Calculated properties

Within r²SCAN+rVV10, tetragonal MgRb2SiS4 [I-42m] (remark: with a line 90% as strong at 352 cm⁻¹) is found to have a ν of the most intense IR absorption of 486 1/cm.

Within r²SCAN+D4, tetragonal tetrasulfur dinitride [P4_2nm] is found to have an E_form of 0.43 eV atom⁻¹.

Within r2SCAN meta-GGA, CaTa2O6 [Pnma] is found to have a theoretical minimum vertical gap between the valence and conduction bands of 4.09 eV.

Within r²SCAN+rVV10, CdRuBr6 [C2] is found to have an E(lowest non-FM order) − E(FM) of -11 meV per magnetic atom.

rhombohedral HgNi3GeS2 [R-3m] was studied in r2SCAN meta-GGA, where its net magnetic moment μ equals 0.00 μB per atom.

Within r2SCAN meta-GGA, Ta3Rh2IrSn3 [Imm2] is found to have a volume of 19.6 A^3/atom.

Within r²SCAN+rVV10, orthorhombic Hg2Li2K4S5 [Imm2] is found to have a net magnetic moment μ of 0.00 μB per atom.

Experimentally, AlTiCo2 (Fm-3m) has a net moment of 0.185 μB/atom. Heusler AlTiCo2 [Fm-3m] was studied in DFT (PBE), where its net magnetic moment μ equals 0.25 μB per atom.

Within r2SCAN meta-GGA, monoclinic BeB3O5F [Pc] is found to have a ρ_calc of 2.69 g cm⁻³ and a cohesive energy of 6.39 eV atom⁻¹.

Within HSE06+D3, LaBiOSe2 [R-3m] is found to have a theoretical bandgap of 1.46 eV.

Within r²SCAN+rVV10, triclinic H10BPO9 [P1] is found to have a net magnetic moment μ of 0.00 μB per atom.

hexagonal AgBaGe [P-6m2] was studied in r2SCAN meta-GGA, where its E_form equals -0.44 eV atom⁻¹.

Within r²SCAN+rVV10, monoclinic Ti2AlRbO6 [C2/m] is found to have a G of 35 GPa and an elastic modulus of 90 GPa.

orthorhombic AuKTe [Pmma] was studied in rev-vdW-DF2, where its net magnetic moment μ equals 0.00 μB per atom.

Experiment gives Fe2SiO4 (Fd-3m) a formation enthalpy of -350 kcal/mol, or -2.17 eV/atom (spinel, 298 K). γ-iron orthosilicate [Fd-3m] was studied in HSE06 hybrid DFT, where its E_form equals -2.15 eV atom⁻¹.

orthorhombic Ni2TaP [Pnma] was studied in r2SCAN meta-GGA, where its net magnetic moment μ equals 0.00 μB per atom.

thiospinel Sc2FeS4 was studied in DFT (PBE), where its ρ_calc equals 3.15 g cm⁻³, its decomposition energy (negative if stable) equals 114 meV per atom, its cohesive energy equals 5.04 eV atom⁻¹ and its Fermi-level density of states equals 1.23 per eV per atom.

As measured, Mg2GeO4 (Fd-3m) has a volume of 10.01 Å³/atom (diffraction). spinel magnesium orthogermanate was studied in r2SCAN meta-GGA, where its volume equals 10.0 A^3/atom.

Within DFT (PBE), cubic BiPd6Gd [Fm-3m] is found to have a maximum on-site magnetic moment of 6.94 Bohr magnetons, a spontaneous magnetization of 0.58 T, a Fermi-level spin polarization magnitude of 8 % and an E(lowest non-FM order) − E(FM) of 2 meV per magnetic atom.

tetragonal SnAl2ZnN4 [I-4] was studied in r²SCANh, where its net magnetic moment μ equals 0.00 μB per atom.

orthorhombic FeBiPbSe4 [Imm2] was studied in r2SCAN meta-GGA, where its volume equals 27.1 A^3/atom.

Within r²SCAN+U, monoclinic MoCoLu2O6 [P2_1/m] is found to have a ρ_calc of 8.67 g cm⁻³ and a decomposition energy (negative if stable) of 38 meV per atom.

Within r2SCAN meta-GGA, cubic CoCu2O4 [Fd-3m] is found to have an E_form of -0.85 eV atom⁻¹.

rhombohedral Fe4La3BaO12 [R32] was studied in r²SCAN+U, where its E_form equals -2.67 eV atom⁻¹.